Computed values

According to HISS, an I(Cl) center in rhombohedral Tl2InTiCl6 (space group #148) (1/18 substitution) (remark: doubtful) has a theoretical largest Eg near the Fermi energy of 3.370 eV.
At the optPBE-vdW level, Cu2Sb-type manganese aluminum germanide (space group #129) shows a density of states within about 0.4 eV of the Fermi energy of 0.543 states/eV per atom, a spin polarization around the Fermi energy of -41.02 % and a largest atomic spin magnetic moment of 1.740 μB. As measured, it has an ordered moment of 1.4 μB (powder, for Mn, neutron diffraction).
At the DFT (PBEsol) level, tetragonal Nb2Fe (space group #139) shows a density of states within about 0.4 eV of the Fermi energy of 0.943 states/eV per atom, a spin polarization around the Fermi energy of 28.45 % and a largest atomic spin magnetic moment of 1.121 μB.
According to MACE-MPA-0 (machine-learned potential), monoclinic Y3ScAl2N6 (space group #12) has a bulk modulus K of 150 GPa.